DFT results

LAK gives NiO [I4/mmm] a largest on-site spin moment of 1.713 Bohr magnetons. As measured, NiO (Fm-3m) has an ordered moment of 2 μB (for Ni, bulk).
SCAN+rVV10 gives AgFeI4 [I-4] (remark: not the ground state) a largest on-site spin moment of 3.675 Bohr magnetons.
GGA-PBEsol predicts that a (010) slab of CrAl [Pnma] (8.3 Å film) (remark: doubtful) has a largest on-site spin moment of 2.057 Bohr magnetons.
HSE06 predicts that ZrVS4 [Pc] has a largest on-site spin moment of 1.332 Bohr magnetons.
r2SCAN+D3(BJ) gives a neutral nitrogen vacancy (next to 3 Al and 1 Y) in YGaAl6N8 [P-42m] (32-atom cell) a largest on-site spin moment of 0.073 Bohr magnetons.
LDA gives a 2D sheet of CrSCl [P3m1] (2 layers) a largest on-site spin moment of 2.713 Bohr magnetons, a magnetocrystalline anisotropy energy (positive for an easy axis) of 0.026 meV/atom, a magnetocrystalline anisotropy constant times film thickness, K·t (positive for an easy axis) of 0.256 mJ/m² and an orbital moment of the most magnetic element of -0.014 Bohr magnetons.
PBEsol+SOC gives HoAu2 [I4/mmm] a largest on-site spin moment of 3.488 Bohr magnetons and a largest orbital moment magnitude on any atom of 3.593 Bohr magnetons. In the lab, it shows an ordered moment of 6.4 μB (for Ho, neutron powder diffraction).
HSE06 gives Sr2RuCuO6 [R3] (remark: doubtful) a largest on-site spin moment of 1.895 Bohr magnetons.
r2SCAN+rVV10 gives Te substituting for Cu in 3R β-CuCNS [R3m] (1 in 8) (remark: doubtful: differences from other cells or methods may come from unequal k-meshes, smearings or other settings) a largest on-site spin moment of 0.224 Bohr magnetons.
GGA-PBEsol predicts that Al substituting for Co in MoCoSi [F-43m] (1 in 8) has a largest on-site spin moment of 0.000 Bohr magnetons.
r²SCAN gives Ba2UCoO6 [Fm-3m] a largest on-site spin moment of 2.568 Bohr magnetons.
MGGAC gives a neutral Mg vacancy in K2MgSnTe4 [I-42m] (32-atom cell) a largest on-site spin moment of 0.256 Bohr magnetons.
HSE12s predicts that Fe8Pt6CoPd [P-1] has a largest on-site spin moment of 3.660 Bohr magnetons.
r2SCAN+rVV10 gives a (100) slab of Rb2MnHgCl6 [Fm-3m] (7.2 Å film) (remark: not the ground state; doubtful: the run may have ended in a false, metastable or unconverged electronic or spin state) a largest on-site spin moment of 3.119 Bohr magnetons.
PBEsol+U predicts that Cs4Fe4TeI15 [P1] (remark: not the ground state) has a largest on-site spin moment of 3.930 Bohr magnetons.
PBEsol+SOC gives trirutile NiTa2O6 a largest on-site spin moment of 1.534 Bohr magnetons and a largest orbital moment magnitude on any atom of 0.148 Bohr magnetons. In experiments on it, the ordered moment is 1.6 μB (for Ni, 1.5 K, neutron powder diffraction).
mTASK gives La2BiFeO6 [R3] a largest on-site spin moment of 4.274 Bohr magnetons.
OFR2 predicts that La3Cr2N6 [I4/mmm] (remark: doubtful) has a largest on-site spin moment of 1.027 Bohr magnetons.
LDA predicts that HCuTlSeO5 [P21/m] (remark: not the ground state) has a largest on-site spin moment of 0.001 Bohr magnetons.
GAM gives a (010) slab of Fe2P2O7 [P21/c] (9.8 Å film) a largest on-site spin moment of 3.644 Bohr magnetons.
r²SCAN gives a (110) slab of TiMnPtAl [F-43m] (4.2 Å film) (remark: doubtful) a largest on-site spin moment of 3.745 Bohr magnetons.
LDA gives a substitutional ruthenium impurity at the iron site in CuFeI4 [C2] (1 in 6) a largest on-site spin moment of 3.348 Bohr magnetons.
HLE17 gives a neutral francium vacancy in FrRb2Ag3Sb2 [R-3m] (32-atom cell) a largest on-site spin moment of 0.053 Bohr magnetons.
r²SCAN gives Mn3Fe4 [R3m] (remark: not the ground state; doubtful) a largest on-site spin moment of 3.720 Bohr magnetons.
vdW-DF-C09 predicts that a (11-20) slab of KOsF6 [R-3] (11.3 Å film) has a largest on-site spin moment of 1.960 Bohr magnetons.
r²SCAN predicts that Cs2MnF2Cl4 [I4/mmm] has a largest on-site spin moment of 2.675 Bohr magnetons.
mBEEF predicts that Se substituting for Al in chalcopyrite CuAlS2 [I-42d] (1 in 8) has a largest on-site spin moment of 0.198 Bohr magnetons.
r²SCAN predicts that a neutral zinc vacancy in Cu2ZnSnO4 [C2/m] (32-atom cell) has a largest on-site spin moment of 0.236 Bohr magnetons.
r²SCAN gives Sc3MoO6 [R-3] a largest on-site spin moment of 1.891 Bohr magnetons.
GGA-PBEsol predicts that Ag2MnF6 [C2/m] has a largest on-site spin moment of 2.554 Bohr magnetons.
MGGAC predicts that HoTlSe2 [R-3m] has a largest on-site spin moment of 3.923 Bohr magnetons.
HSE06 predicts that a 2D sheet of V2CdCl6 [C2/m] (2 layers) (remark: not the ground state) has a largest on-site spin moment of 2.647 Bohr magnetons.